Computed values

| Formula | Symmetry | System | Functional | Remark | Result | lab value |
|---|---|---|---|---|---|---|
| Ga$_{7}$P$_{5}$As$_{2}$ | R3m | - | GGA-PBEsol | - | wavenumber of the lowest-lying optical phonon at the Brillouin zone centre (negative if imaginary) 40.37 cm^-1 | - |
| TaPdGe$_{2}$ | P4/nmm | - | GGA-PBEsol | without LO-TO splitting | top zone-centre optical mode 261 cm^-1 | - |
| NiAs-type SnCu | P63/mmc | +4.5% shear strain between [0001] and [11-20] | optB88-vdW | without LO-TO splitting | top zone-centre optical mode 193 cm^-1 | - |
| Ti$_{2}$Mo | I4/mmm | - | optB88-vdW | doubtful: it includes the strain energy of another functional's geometry | ΔE$_{f}$ -0.1 eV atom⁻¹ | - |
| ScGa$_{2}$AlN$_{4}$ | Amm2 | - | MACE-MPA-0 (machine-learned potential) | - | compression modulus 149 GPa | - |
| LaInS$_{2}$ | P6$_{3}$/mmc | - | HSE | - | atomic volume 29 Å^3/atom | - |
| K2GaInO4 | P2/m | - | RPA@r2SCAN | - | ΔE$_{f}$ -1.9 eV atom⁻¹ | - |
| CaMgBiBr | R-3m | - | r2SCAN+D3(BJ) | - | atomic volume 30 Å^3/atom | - |
| YTiZr | P3m1 | on the lattice of YScZr | LDA | - | calculated band-gap energy 0.0 eV | - |
| HfRuCuSi$_{2}$ | I-4m2 | +2.25% biaxial strain in the (001) plane, other dimensions held | r²SCAN | - | mean nearest-neighbor separation 2.474 Å; shortest Hf–X distance (X in the first shell) 2.947 Å; longest Hf–neighbour distance in the first coordination sphere 3.218 Å | - |
| Ge$_{2}$Si | P-3m1 | +1.5% biaxial strain in the (0001) plane, other dimensions held | GFN1-xTB (tight binding) | - | E(ε) − E(0) 5.536 meV/atom; average in-plane stress (σ$_{xx}$ + σ$_{yy}$)/2 (tensile > 0) 2.418 GPa | - |
| PbGe$_{3}$Se$_{2}$Te$_{2}$ | Cm | - | GGA-PBEsol | - | calculated band-gap energy 0.4 eV | - |
| Hf$_{2}$ZrCN$_{2}$ | P3m1 | - | SCAN+rVV10 | - | near-Fermi-level density of states (DOS, window half-width ≈ 0.2 eV) 0.253 states/eV per atom | - |
| Ba2PdCu | R3m | - | GGA-PBEsol | - | atomic volume 35 Å^3/atom | - |
| In$_{2}$Al$_{3}$P$_{4}$As | Imm2 | - | r²SCAN | - | hole effective mass (harmonic mean over directions) 0.404 m0 | - |
| chalcopyrite CuGaSe$_{2}$ | I-42d | - | LDA | without LO-TO splitting | top zone-centre optical mode 252 cm^-1 | highest zone-centre phonon = 273 cm⁻¹ (chalcopyrite, single crystal, E mode, Raman) |
| ScY$_{2}$AlN$_{4}$ | R-3m | - | LDA | doubtful: it includes the strain energy of another functional's geometry | ΔE$_{f}$ -1.9 eV atom⁻¹ | - |
| ZnV$_{2}$O$_{6}$ | Amm2 | - | r²SCAN | without LO-TO splitting | top zone-centre optical mode 1078 cm^-1 | ZnV2O6 (C2/m): highest zone-centre phonon = 914 cm⁻¹ (powder, Raman) |
| Ba2Ga2O5 | Imma | - | r²SCAN | without LO-TO splitting | top zone-centre optical mode 867 cm^-1 | - |
| RbSrCO$_{3}$F | P-6m2 | +2% biaxial strain in the (10-10) plane | r2SCAN+D3(BJ)-ATM | without LO-TO splitting | top zone-centre optical mode 1451 cm^-1 | - |
| PbHg$_{2}$ZnTe$_{4}$ | P3m1 | - | r2SCAN0 | doubtful: the step to a band edge, which was taken from another method's bands, may not hold here | calculated minimum direct band gap 1.534 eV | - |
| MgIn$_{2}$Se$_{4}$ | I-42m | - | r²SCAN | - | static dielectric constant 9 | - |
| 2H-Ge | - | +1.5% shear strain between [0001] and [11-20] | GFN1-xTB (tight binding) | - | wavenumber of the lowest-lying optical phonon at the Brillouin zone centre (negative if imaginary) 48.62 cm^-1 | - |
| Mn2CoGa | F-43m | +3.6% biaxial strain in the (001) plane | HSE | - | atomic volume 15 Å^3/atom | - |
| Sc$_{6}$InN$_{7}$ | Immm | - | rVV10 | doubtful: it includes the strain energy of another functional's geometry | ΔE$_{f}$ -1.7 eV atom⁻¹ | - |
| HfCoZn | Cmcm | +1.5% uniaxial strain along [100] | SevenNet-l3i5 (machine-learned potential) | without LO-TO splitting | top zone-centre optical mode 246 cm^-1 | - |
| MoAu4 | R-3m | - | AM05 | - | near-Fermi-level density of states (DOS, window half-width ≈ 0.2 eV) 0.580 states/eV per atom | - |
| NbTe4 | P4/mcc | - | HSE | - | calculated band-gap energy 0.0 eV | band gap = 0 eV (metallic, no gap) |
| AgFeI4 | I-4 | - | rev-vdW-DF2 | not the ground state | magnetic moment 0.8 μ_B/atom | - |
| AlBN$_{2}$ | R3m | +3% biaxial strain in the (0001) plane | PET-MAD-S 1.6 (machine-learned potential) | - | E(ε) − E(0) 25.00 meV/atom; average in-plane stress (σ$_{xx}$ + σ$_{yy}$)/2 (tensile > 0) 15.51 GPa | - |
| TiSi4C5 | Imm2 | - | HSE | doubtful | hole effective mass (harmonic mean over directions) 0.663 m0 | - |
| TaNi$_{5}$ | Cmmm | on the lattice of VNi5 | vdW-DF-cx | - | near-Fermi-level density of states (DOS, window half-width ≈ 0.2 eV) 0.729 states/eV per atom | - |